Calculated properties

With r2SCAN+rVV10, we obtain for EuZnIn$_{3}$ (space group I4mm) a compression modulus of 54 GPa. With r2SCAN, we obtain for Fe$_{3}$Co (space group P4/mmm) an elongation of the Wulff polyhedron of 1, an equilibrium morphology flatness of 1, a Wulff-shape surface energy Σγ_hkl A$_{hkl}$/ΣA_hkl of 2.745 J/m2, a formation energy E$_{f}$ of 5 nm NPs of 0.115 eV/atom and a Wulff crystal sphericity of 0.98. Calculations on LiMg$_{2}$Zn (space group Fm$\bar{3}$m) with r2SCAN yield an average vacancy-set energy of 0.60 eV. With r2SCAN, we obtain for Ba$_{2}$ZnTeO$_{6}$ (space group C2/m) a total magnetic moment per atom of 0.00 μB per atom. With band alignment (HSE06, as a correction to r2SCAN), we obtain for the (100) surface of Ca3V2O7 (space group Cmc21) a HSE06 conduction band offset relative to InP of 2.44 eV, a valence-band discontinuity ΔE$_{v}$ seen by holes from InP (HSE06 hybrid functional) of -1.60 eV and a minimum carrier injection barrier from InP at the lowest-energy surface in HSE06 of -1.60 eV. With HSE06, we obtain for ZnIn$_{2}$SnSb$_{4}$ (space group I$\bar{4}$2m) a calculated energy band gap of 0.41 eV. With r2SCAN, we obtain for LaNi$_{4}$Al (space group Cmmm) an average vacancy-set energy of 1.42 eV. Calculations on CaY$_{2}$S$_{4}$ (space group Pnma) with a hybrid's calculation of manganese's light (HSE06 ΔSCF on r2SCAN+U's structure, scaled to measurement) yield an emission energy E$_{em}$ of Mn²⁺ of 2.181 eV. Calculations on Bi7NbAs8S24 (space group P1) with r2SCAN+rVV10 yield a compression modulus of 42 GPa. With r2SCAN, we obtain for Zr$_{2}$Pd (space group I4/mcm) a heat of formation of -0.48 eV/atom. With HSE06, we obtain for KCu$_{2}$VS$_{4}$ (space group Ama2) a cell volume per atom of 23.0 Å³/atom. Calculations on ilmenite-type NiMnO$_{3}$ (space group R$\bar{3}$) with r2SCAN+U yield an elongation of the Wulff polyhedron of 1, an equilibrium morphology flatness of 1.54, a Wulff area fraction of the main facet family of 45 %, a Wulff-shape surface energy Σγ_hkl A$_{hkl}$/ΣA_hkl of 1.41 J/m2, a formation energy E$_{f}$ of 5 nm NPs of -1.544 eV/atom and a Wulff crystal sphericity of 0.90. Calculations on UCu2Si2 (space group I4/mmm) with r2SCAN yield a total magnetic moment per atom of 0.00 μB per atom. Experimentally, UCu2Si2 (I4/mmm) has a saturation moment per atom of 0.31 μB (single crystal, 4.2 K, magnetisation). Calculations on the (110) face of LuY$_{2}$O$_{2}$Se$_{2}$Br (space group I4mm) with r2SCAN yield a non-dissociative H$_{2}$ adsorption energy with the r2SCAN functional of -0.20 eV. With the study of a defect (r2SCAN, along one configuration coordinate), we obtain for a substitutional thallium impurity at the hafnium site in ordered Hf$_{0.75}$Ti$_{0.25}$O$_{2}$ (space group I$\bar{4}$2m) a defect luminescence FWHM at 300 K of 0.75 eV and a defect Huang-Rhys factor S of 32.2. With r2SCAN, we obtain for Ti$_{6}$GaSb (space group Pm$\bar{3}$) a heat of formation of -0.38 eV/atom.